{"compound": "ordered In0.5Ga0.5N", "space_group": "R-3m, No. 166", "system": "+1.6% biaxial strain in the (10-10) plane", "method": "r2SCANh", "theoretical E_gap [eV]": 1.63, "lab value": "In0.5Ga0.5N (alloy, wurtzite, P63mc): band gap 1.75 eV (film, 295 K, optical absorption)"}
{"compound": "ordered WS0.25Te1.75", "space_group": "P3m1, No. 156", "method": "HSE06", "remark": "doubtful", "theoretical E_gap [eV]": 0.40}
{"compound": "Ga5PBi2Sb2", "space_group": "R3m, No. 160", "method": "r2SCAN+rVV10+SOC", "theoretical E_gap [eV]": 0.00}
{"compound": "Pt8NiPd", "space_group": "P4/m, No. 83", "system": "-1.6% biaxial strain in the (001) plane", "method": "PBEsol", "theoretical E_gap [eV]": 0.00}
{"compound": "ordered Sc4ZrZn0.5Hg0.5", "space_group": "I4/mmm, No. 139", "method": "HSEsol", "theoretical E_gap [eV]": 0.00}
{"compound": "Ba2ZnSeO6", "space_group": "Fm-3m, No. 225", "method": "sX-LDA", "theoretical E_gap [eV]": 2.17}
{"compound": "GaAl2As2Bi", "space_group": "Cm, No. 8", "system": "on the lattice of GaAl2As2Sb", "method": "GW (G0W0@HSE06)", "theoretical E_gap [eV]": 1.39}
{"compound": "MgRuGa", "space_group": "Cmcm", "method": "LDA", "theoretical E_gap [eV]": 0.00}
{"compound": "CuAg", "space_group": "Pmmn, No. 59", "method": "r2SCAN-L", "theoretical E_gap [eV]": 0.00}
{"compound": "cubic Laves phase NbCo2", "system": "+2% uniaxial strain along [111]", "method": "r2SCAN+SOC", "theoretical E_gap [eV]": 0.00, "lab value": "unstrained NbCo2 (MgCu2 type, Fd-3m): band gap 0 eV (a metal, no gap)"}
{"compound": "HgAlPSe", "space_group": "R3m, No. 160", "method": "BEEF-vdW", "theoretical E_gap [eV]": 0.43}
{"compound": "ordered Sn0.25Ge0.75Se2", "space_group": "P-4, No. 81", "method": "GW (G0W0@r2SCAN)", "theoretical E_gap [eV]": 2.55}
{"compound": "ordered In0.5Al0.5P", "space_group": "P-4m2, No. 115", "method": "GW (G0W0@HSE06)", "theoretical E_gap [eV]": 2.40, "lab value": "In0.5Al0.5P (zincblende random alloy, F-43m): smallest direct gap 2.6 eV (film, low-temperature optical absorption)"}
{"compound": "Ga4N3As", "space_group": "P3m1, No. 156", "system": "+3% biaxial strain in the (10-10) plane", "method": "AM05", "theoretical E_gap [eV]": 0.00}
{"compound": "Cu2ZnSnSe3Te", "space_group": "Cm", "system": "+2.4% biaxial strain in the (001) plane", "method": "WC", "theoretical E_gap [eV]": 0.00}
{"compound": "LaNi2Mg", "space_group": "R-3m, No. 166", "method": "HSE06", "theoretical E_gap [eV]": 0.00}